When ZrSnS2Se2 in P2221 (2 + 2 superlattice) is calculated with PBE, the mean bond length at the Sn site for 4-fold coordination is 2.502 Å.
When BaSrZr2O6 in P4/mmm is calculated with PBE, the unit cell dimension a is 5.949 Å, the lattice parameter c is 4.204 Å, the calculated density is 5.619 g/cc, the average nearest-neighbour interatomic distance is 2.275 Å and the mean bond length at the Zr site for 6-fold coordination is 2.103 Å.
We ran PBE on Cs$_{2}$CdPbBr$_{3}$Cl$_{3}$ in R3m (1 + 1 superlattice) and found that its harmonic mean of the directional hole effective masses is 0.599 m₀.
We ran revPBE on MgSiO$_{3}$ in C2/m and found that its average volume per atom is 9.7 Å³/atom. As measured, MgSiO3 (Pbca) has a volume of 10.41 Å³/atom (diffraction).
When HfBiZn in Pmmn (2 + 2 superlattice) is calculated with PBEsol, the heat of formation is 0.00 eV per atom.
We ran HSE06@PBE on an atomically thin sheet of PbBr$_{2}$ (two layers, turned 180°, Br over a deeper Br) and found that its electron affinity is 4.05 eV.
We ran PBE on VNbN$_{2}$ in P-6m2 and found that its electronic density of states near the Fermi level (within about 0.4 eV) is 0.172 states/eV per atom.
We ran MACE-MPA-0 (machine-learned potential) on Li$_{2}$Al$_{2}$P$_{2}$IBr in P3m1 (2 + 2 superlattice) and found that its heat of formation is -0.26 eV per atom.